DFT (PBEsol) gives monoclinic Y2Sc2AlN5 (C2/m) a bulk modulus of 192 GPa.
r2SCAN meta-GGA gives rhombohedral Mg12PSe11 (R3m) a computed largest energy gap near the Fermi level of 2.643 eV and a computed occupied-unoccupied gap of 0.000 eV.
PET-OMat-S (machine-learned potential) gives neutral interstitial Ge in triclinic SnGe13 (P1) (28-atom cell, Sn-rich) an E_form of 2.6 eV.
optPBE-vdW predicts that a (11-20) film of KIrF6 (about 8 Å thick (on the ordered crystal's own axes)) has a magnetic moment per atom of 0.2 Bohr magnetons per atom.
DFT-LDA predicts that a neutral missing Ga atom in orthorhombic InGaAsSb (Pmn2_1) (32-atom cell) has a computed occupied-unoccupied gap of 0.000 eV.
r2SCAN+SOC predicts that the (110) orthorhombic PtSi surface (4.5 Å film) has a WF of 5.0 eV. When PtSi (Pnma) is measured, the work function is 5.4 eV (300 K).
DFT-LDA predicts that the (101) tetragonal Hf4TiZn5 surface (P4/mmm) (12.6 Å film) has a WF of 3.6 eV.
BEEF-vdW predicts that monoclinic Ag8In3 (C2/m) has an electronic DOS in a window of about ±0.4 eV centered on the Fermi energy of 0.278 states/eV per atom.
r2SCAN meta-GGA gives a neutral interstitial C atom in monoclinic La2ZnSi (P2_1/m) (32-atom cell) a maximum host-atom displacement of 0.610 Å.
r2SCAN meta-GGA gives ReMoAu10 (Imm2) an electronic DOS in a window of about ±0.4 eV centered on the Fermi energy of 0.526 states/eV per atom, a spin polarization P close to the Fermi level of 21.05 %, a maximum atom-resolved spin moment of 1.606 Bohr magnetons and an E_mix (ref. MoAu5 and ReAu5, both P-62m) of 3.138 meV atom⁻¹.
MACE-MPA-0 (machine-learned potential) predicts that substitutional Zn on the Ga site (site 2 of 3) in orthorhombic Mg2CuGa8 (Cmmm) (1 in 24) (remark: doubtful) has a substitution energy of 0.1 eV.
MVS gives RbSrCl2Br (P4/mbm) a CBM effective mass of 0.43 m0.
HSE06 hybrid DFT gives Na3SmBr6 (R-3) a magnetic moment per atom of 0.5 Bohr magnetons per atom.
mBEEF predicts that substitutional Ca on the Mg site (site 2 of 2) in tetragonal Mg2SnSiAs4 (I-4) (1 in 10) has a computed largest energy gap near the Fermi level of 1.544 eV and a computed occupied-unoccupied gap of 1.544 eV.
HSE06 hybrid DFT predicts that a neutral missing C atom (next to 4 Mo and 2 W) in monoclinic WMo5C3 (Cm) (36-atom cell) has an electronic DOS in a window of about ±0.4 eV centered on the Fermi energy of 0.385 states/eV per atom.
HSE06 hybrid DFT predicts that the (11-20) rhombohedral InGa3AsSb3 surface (R3m) (10.8 Å film) has an ionisation energy of 5.0 eV.
r2SCAN+SOC predicts that substitutional Cd on the Pd site in tetragonal PdTl2 (I4/mcm) (1 in 8) has an electronic DOS in a window of about ±0.4 eV centered on the Fermi energy of 0.418 states/eV per atom.
HSE06 hybrid DFT gives the (100) tetragonal In3GaP4 surface (I-42m) (5.8 Å film) a computed bandgap energy of 1.5 eV. As measured, In0.75Ga0.25P (P63mc) has a band gap of 1.6 eV (nanostructure, 10 K, photoluminescence assigned to band-to-band emission).
r2SCAN meta-GGA gives the (100) orthorhombic CdZnS2 surface (Pna2_1) (10.2 Å film) an electron affinity of 4.0 eV.
r2SCAN+rVV10 predicts that substitutional N on the O site (site 2 of 3) in melilite-type Sr2MnGe2O7 (1 in 28) has a net spin magnetic moment per cell of 19 Bohr magnetons and a maximum atom-resolved spin moment of 4.165 Bohr magnetons.
OFR2 predicts that tetragonal Ni5InTe (P4/mmm) has an electronic DOS in a window of about ±0.4 eV centered on the Fermi energy of 0.629 states/eV per atom.
DFT-LDA gives the (100) tetragonal MgLaGa2Al surface (I-4m2) (4.3 Å film) (remark: doubtful: it includes the strain energy of another functional's geometry) a surface energy of 1.1 J m-2.
HSE12s gives Mg substituting for Sc in Sc2Pd4ZnIn (R-3m) (1 in 8) an electronic DOS in a window of about ±0.4 eV centered on the Fermi energy of 0.410 states/eV per atom.
r2SCAN meta-GGA predicts that substitutional Sc on the Zr site in triclinic Hf2ZrC3 (P-1) (1 in 4) has an electronic DOS in a window of about ±0.4 eV centered on the Fermi energy of 0.169 states/eV per atom.
HSE12+SOC predicts that the (11-20) hexagonal Sc4InGeC2 surface (P-6m2) (4.9 Å film) (remark: doubtful) has a WF of 3.1 eV.
r2SCAN+rVV10 gives monoclinic AgMnBr3 (C2/m) (remark: doubtful: it includes the strain energy of another functional's geometry) a ΔEf of -1.1 eV atom⁻¹.
r2SCAN meta-GGA gives substitutional O on the F site (site 1 of 3) in monoclinic CaCuF5 (C2/c) (10% O) (remark: not the ground state; doubtful) a net spin magnetic moment per cell of 5 Bohr magnetons and a maximum atom-resolved spin moment of 1.224 Bohr magnetons.
DFT (PBEsol) predicts that a neutral As-on-Se antisite in a sheet of AsSeCl (36-atom cell) (remark: doubtful: the moment doesn't fit the electron count, so bands are partly filled on this k-mesh) has a computed largest energy gap near the Fermi level of 1.347 eV and a computed occupied-unoccupied gap of 0.000 eV.
r2SCAN meta-GGA predicts that a neutral missing Al atom (site 1 of 2) in orthorhombic Sc4AgAl3 (Pmmm) (32-atom cell) has a mean outward NN displacement Δr around the defect of -0.107 Å and a maximum host-atom displacement of 0.130 Å.
r2SCAN meta-GGA predicts that the (11-20) trigonal SrGaSiH surface (P3m1) (8.3 Å film) has an electron affinity of 3.3 eV.
HSE06 hybrid DFT predicts that rhombohedral ZnCN2 (R-3m) has an a of 3.269 Å, a cell parameter along the c axis of 14.02 Å, a mass per unit volume of 4.049 g/cm3, an average nearest-neighbor distance of 1.465 Å and a shortest interatomic distance d_min of 1.223 Å.
PET-OMat-S (machine-learned potential) predicts that orthorhombic Sc8C2Bi3Pb (Amm2) has a polycrystalline transverse sound velocity of 2.425 km/s and a Debye temperature (elastic) of 286.0 K.